LiSrBO$_{3}$ (P2$_{1}$/c, no. 14), r2SCAN-optimized structure
functional: DD-RSH-CAM with spin-orbit coupling
theoretical band gap: 8.55 eV
observed: LiSrBO3 (P21/c): optical gap = 5.81 eV (powder, Gd-doped phosphor study, sol-gel, diffuse reflectance)

CaB$_{4}$O$_{7}$ (calcium tetraborate) (P2$_{1}$/c, no. 14)
functional: HSEsol
theoretical band gap: 7.54 eV

AgIO$_{3}$ (silver iodate) (Pca2$_{1}$, no. 29)
functional: r2SCAN0
theoretical band gap: 5.09 eV
observed: band gap = 3.4 eV (approximate value)

CaSnSiO5 (C2/c)
functional: r2SCANh
theoretical band gap: 5.24 eV

ferroselite (iron diselenide)
functional: GGA-PBE
theoretical band gap: 0.35 eV
observed: band gap = 1.0 eV (orthorhombic)

antifluorite magnesium stannide
functional: revPBE
theoretical band gap: 0.00 eV
observed: band gap = 0.33 eV (C1)

LiZnN (F-43m)
functional: PBE0
theoretical band gap: 2.55 eV
observed: band gap = 1.91 eV (at an unstated temperature)

MnGeP$_{2}$ (manganese germanium diphosphide) (I$\bar{4}$2d, no. 122), r2SCAN-optimized structure
functional: LC-ωPBE
theoretical band gap: 6.36 eV

cesium bismuth bromide perovskite, r2SCAN+rVV10 optimized structure
functional: r2SCAN with spin-orbit coupling
theoretical band gap: 1.92 eV
observed: band gap = 2.5 eV

spinel Yb$_{2}$CdS$_{4}$
functional: BEEF-vdW
theoretical band gap: 0.00 eV
observed: band gap = 2.4 eV (powder, 300 K, optical)

NaBaP$_{3}$O$_{9}$ (P2$_{1}$2$_{1}$2$_{1}$, no. 19)
functional: PBE0
theoretical band gap: 8.15 eV

VMoO$_{5}$ (vanadyl molybdate) (P4/n, no. 85)
functional: SCAN
theoretical band gap: 1.37 eV
observed: optical gap = 0.9 eV (direct allowed extrapolation, lower of two edges, photoacoustic spectroscopy)